formula  space group  case  theory  remark  result  expt.
zinc-blende GaP  F-43m, cubic  -  GFN1-xTB (tight binding)  -  volume per atom 22.5 Å^3/atom  volume = 20.24 Å³/atom (diffraction)
Ti6PtAl  Pm-3, cubic  -  HSE12s  -  volume per atom 16.2 Å^3/atom  -
FrSrF3  Pm-3m, cubic  -  r2SCAN  -  mean electronic dielectric constant ε_∞ 2.280; direction-averaged n(0) 1.510; refractive index difference n_e − n_o 0.000  -
AgZn5  P-62m, hexagonal  -  HISS  -  calculated band gap 0.00 eV  -
LiYPtSn  F-43m, cubic  -  PET-OMat-S+D3(BJ) (machine-learned potential)  -  bulk modulus B 105 GPa  -
Ga5N3P2  R3m, rhombohedral  -  PET-OMat-S (machine-learned potential)  -  ΔH_f -0.25 eV atom⁻¹  -
Ni3Si  Pm-3m, cubic  +2% [110] uniaxial strain, lateral dimensions fixed  PBEsol  without LO-TO splitting  maximum zone-center phonon frequency (no LO-TO splitting) 326 cm⁻¹  -
Ti4RhPd  P4/mmm, tetragonal  -  r2SCAN+SOC  -  volume per atom 15.6 Å^3/atom  -
Ru2CuAl3  Cmmm, orthorhombic  in the Ru2AuAl3 lattice  PBEsol  -  lowest zone-center optical phonon frequency (negative if imaginary) 119.6 cm⁻¹  -
In4NAs3  Amm2  -2.25% biaxial strain in the (001) plane  HSEsol  without LO-TO splitting  maximum zone-center phonon frequency (no LO-TO splitting) 466 cm⁻¹  -
WRu  P-1  -  r2SCAN  -  DOS within ~0.4 eV of E_F 0.725 states/eV per atom; intraband plasma frequency ω_p (isotropic average) 5.393 eV; orientation-averaged ρλ product 10.01 10⁻¹⁶ Ω m²  -
Hg2Zn3S2Te3  Imm2  -2% uniaxial strain along [100]  HSE06  -  volume per atom 27.3 Å^3/atom  -
CdO  Pm-3n, cubic  -  PBEsol  without LO-TO splitting  maximum zone-center phonon frequency (no LO-TO splitting) 542 cm⁻¹  CdO (rocksalt, Fm-3m): highest zone-centre phonon = 262 cm⁻¹ (infrared measurements)
Al2PtPd  P4/mmm, tetragonal  -  HSE12s  -  DOS within ~0.2 eV of E_F 0.256 states/eV per atom; mean carrier speed at the Fermi energy 11.89 10⁵ m/s; VRH shear modulus G 48.08 GPa; Young's modulus (Voigt–Reuss–Hill average) 132.6 GPa; c11 209.2 GPa; c12 172.2 GPa  -
Fr2KBiH2F4  I4/mmm, tetragonal  -  r2SCAN  -  unit-cell parameter a 6.847 Å; c lattice constant 9.578 Å; ρ 5.711 g cm⁻³; average nearest-neighbor distance 2.507 Å  -
CaMg2AsP  P3m1, trigonal  m/n superlattice, m = 1, n = 1  PBEsol  -  ΔH_f -0.95 eV atom⁻¹  -
Sc2AlN3  I4/mmm, tetragonal  uniaxial [001] strain of +0.75%  PET-MAD-S 1.6 (machine-learned potential)  -  lowest zone-center optical phonon frequency (negative if imaginary) 100.5 cm⁻¹  -
SrBaNBr  R-3m, rhombohedral  -  r2SCAN  -  low-frequency dielectric constant 19.3  -
ScAgCd2  Fm-3m  -  SevenNet-l3i5 (machine-learned potential)  -  ΔH_f -0.22 eV atom⁻¹  -
Pb3HgTe4  R3m  -  r2SCAN  -  ΔH_f -0.27 eV atom⁻¹  -
Fe2Ga2S5  P-3m1, trigonal  +2.4% [11-20] uniaxial strain, lateral dimensions fixed  rMS-RPBEl  not the ground state  maximum atom-resolved spin moment 3.528 Bohr magnetons  -
TaNb3P4  Cm, monoclinic  -  HSE06  -  calculated band gap 0.00 eV  -
YZrB4  P6/mmm, hexagonal  m/n superlattice, m = 1, n = 1  MACE-MPA-0 (machine-learned potential)  -  VRH shear modulus G 184.6 GPa; Young's modulus (Voigt–Reuss–Hill average) 434.4 GPa; c11 483.1 GPa; c12 74.97 GPa; c13 126.3 GPa; c33 395.9 GPa  -
FeCu2Al4  I4/mmm, tetragonal  -  PBEsol  -  bulk modulus B 130 GPa  -
YGaN2  P2/m, monoclinic  -  PET-MAD-S 1.6 (machine-learned potential)  -  volume per atom 12.2 Å^3/atom  -
GeSe2  P6_3mc, hexagonal  -  optB88-vdW  -  volume per atom 23.2 Å^3/atom  -
LuO2  P-1, triclinic  in the YO2 lattice  PBEsol  -  calculated band gap 0.00 eV  -
NbMoCu  P4/nmm, tetragonal  -  PET-OMat-S (machine-learned potential)  -  lowest zone-center optical phonon frequency (negative if imaginary) 88.55 cm⁻¹  -
CuCoS2  P2_1/m, monoclinic  -  evGW0@r2SCAN  -  calculated band gap 1.24 eV  -
MgHf2Pd3  P4/mmm, tetragonal  -  r2SCAN  -  ρ × λ parallel to the c axis 16.65 10⁻¹⁶ Ω m²  -
SiGe5P8  Cc, monoclinic  -  HSE06  -  volume per atom 21.5 Å^3/atom  -
Sc4LiCu  Cmmm, orthorhombic  -  PBEsol  without LO-TO splitting  maximum zone-center phonon frequency (no LO-TO splitting) 383 cm⁻¹  -